Calculated properties

Formula  Space group  System  Method  Remark  Formation energy from the elements [eV/atom]  lab value
Pt<sub>2</sub>LaGeAs  Pmm2  -  DFT (LDA)  doubtful: it includes the strain energy of another functional's geometry  -0.96  -
Ti<sub>11</sub>MgSi<sub>8</sub>  P4/m  -  DFT (PBEsol)  doubtful: it includes the strain energy of another functional's geometry  -0.77  -
SnGeC14  P-4m2  -  DFT (PBEsol)  -  1.03  -
VLi<sub>2</sub>Se<sub>2</sub>  P-4m2  -  DFT (r2SCAN)  doubtful: it includes the strain energy of another functional's geometry  -1.05  -
silicon(IV) selenide (SiSe<sub>2</sub>)  Ibam  -  r²SCAN+D3(BJ)  doubtful: it includes the strain energy of another functional's geometry  -0.48  formation enthalpy -180 kJ/mol (298 K, thermochemical tables)
MgCdTe<sub>2</sub>  P-4m2  -  r²SCAN+SOC  doubtful: it includes the strain energy of another functional's geometry  -0.80  -
Sn<sub>3</sub>GeO<sub>8</sub>  P2/m  -  PBE+D3  -  -1.38  -
WNb  P2<sub>1</sub>/m  -  TPSS  doubtful: it includes the strain energy of another functional's geometry  -0.02  -
Ga<sub>8</sub>TeSe<sub>7</sub>  P3m1  -  PBEsol+D3  doubtful: it includes the strain energy of another functional's geometry  -0.54  -
zirconium orthogermanate (ZrGeO<sub>4</sub>)  I-4m2  -  DFT (PBE)  doubtful: it includes the strain energy of another functional's geometry  -2.42  -
Ga<sub>2</sub>In<sub>3</sub>Sb<sub>2</sub>As<sub>3</sub>  R3m  -  r²SCAN+D3(BJ)  doubtful: it includes the strain energy of another functional's geometry  -0.26  -
MgTm₄Co  #216  -  DFT (PBE)  -  -0.16  -
alpha-bismuth(I) iodide  C2/m  started as C2/m (form 2)  AM05  doubtful: it includes the strain energy of another functional's geometry  -0.43  -
NbZr<sub>2</sub>TiSi<sub>4</sub>  Pmm2  -  DFT (PBEsol)  -  -0.55  -
HfAl<sub>2</sub>SnO<sub>6</sub>  P4/mmm  -  DFT (PBE)  -  -2.41  -
Cu<sub>2</sub>Ir  P-3m1  -  DFT (r2SCAN)  doubtful: it includes the strain energy of another functional's geometry  0.06  -
OsK<sub>2</sub>Cl<sub>3</sub>Br<sub>3</sub>  Fmm2  -  DFT (r2SCAN)  doubtful: it includes the strain energy of another functional's geometry  -1.28  -
GaSb<sub>3</sub>N<sub>4</sub>  P-43m  -  DFT (r2SCAN)  -  0.78  -
HfC  P-6m2  -  DFT (PBEsol)  -  -0.23  HfC (Fm-3m): formation enthalpy -218.8 kJ/mol
PbCdLi<sub>2</sub>  Fm-3m  -  DFT (PBE)  doubtful: it includes the strain energy of another functional's geometry  -0.27  -
PtPdGeSi  Pm  -  DFT (PBE)  -  -0.54  -
ZnHgCdTe<sub>3</sub>  P3m1  -  optB88-vdW  doubtful: it includes the strain energy of another functional's geometry  -0.28  -
NiSrBaAsO<sub>6</sub>  F-43m  -  DFT (PBE)  doubtful: it includes the strain energy of another functional's geometry  -1.71  -
Ga3NPAs  P3m1  -  DFT (PBEsol)  -  -0.19  -